First-principles data

We ran GGA-PBE on defect stannite zinc indium selenide and found that its volume is 28.3 Å^3/atom. Experimentally, ZnIn2Se4 (I-4) has a volume of 26.60 Å³/atom (diffraction). We ran SevenNet-l3i5 (machine-learned potential) on rhombohedral In₅Sb₄Bi (R3m, No. 160) and found that its volume is 37.4 Å^3/atom. We ran GGA-PBE on tetragonal WGeSi (I4mm, No. 107) and found that its volume is 14.6 Å^3/atom. We ran SevenNet-0 (machine-learned potential) on CdHgSeTe (R3m) and found that its volume is 33.4 Å^3/atom. We ran GGA-PBEsol on orthorhombic SnGeSi (Imm2, No. 44) and found that its volume is 25.4 Å^3/atom. We ran PET-OMat-S (machine-learned potential) on rhombohedral Pd₆TeSe₅ (R32, No. 155) and found that its volume is 19.3 Å^3/atom. When monoclinic Ga₃AlO₆ (Cm, No. 8) is calculated with SevenNet-0 (machine-learned potential), the volume is 10.6 Å^3/atom. We ran MACE-MPA-0 (machine-learned potential) on tetragonal Cu₆HfFeSb₄ (I4mm, No. 107) and found that its volume is 17.6 Å^3/atom. We ran GGA-PBEsol on Al (Fm-3m) and found that its volume is 16.2 Å^3/atom. In experiments on it, the volume is 16.41 Å³/atom (diffraction). When WSSe (Imm2) is calculated with PET-OMAD-S+D3(BJ) (machine-learned potential), the volume is 17.7 Å^3/atom. We ran PET-OMat-S (machine-learned potential) on Heusler Co₂MnGa and found that its volume is 11.5 Å^3/atom. When SiSn (Imm2) is calculated with GGA-PBEsol, the volume is 26.7 Å^3/atom. When rhombohedral InCu₃O₂ (R3̄m, No. 166) is calculated with MACE-MPA-0 (machine-learned potential), the volume is 16.0 Å^3/atom. When monoclinic SiGe₂P₄ (P2₁/m, No. 11) is calculated with PET-OMAD-S (machine-learned potential), the volume is 22.2 Å^3/atom. When wurtzite HgS (P63mc) is calculated with GGA-PBE, the volume is 27.0 Å^3/atom. When HgS (F-43m) is measured, the volume is 25.05 Å³/atom (diffraction). We ran r²SCAN on monoclinic TiIrSi₂ (P2₁/m, No. 11) and found that its volume is 14.2 Å^3/atom. We ran GGA-PBEsol on Zn4SeS3 (P-43m) and found that its volume is 20.0 Å^3/atom. We ran PET-OMAD-S (machine-learned potential) on tetragonal TiRu₂Al (P4/mmm, No. 123) and found that its volume is 13.6 Å^3/atom. We ran GGA-PBE on tetragonal GdLaPd₂Sb₄ (P4mm, No. 99) and found that its volume is 25.0 Å^3/atom. We ran GGA-PBE on trigonal Gd₈O₈Se₃S (P3̄m1, No. 164) and found that its volume is 18.0 Å^3/atom. When tetragonal BaPbMoWO₈ (I4̄, No. 82) is calculated with BLYP, the volume is 17.3 Å^3/atom. When AgCu2 (P-3m1) is calculated with r²SCAN, the volume is 13.6 Å^3/atom. We ran optB88-vdW on monoclinic SnSi₄Ge₄C (Cm, No. 8) and found that its volume is 20.5 Å^3/atom. When rhombohedral PtTe (R3̄m, No. 166) is calculated with MACE-MPA-0 (machine-learned potential), the volume is 24.1 Å^3/atom. In experiments on PtTe (R-3m), the volume is 22.65 Å³/atom (diffraction).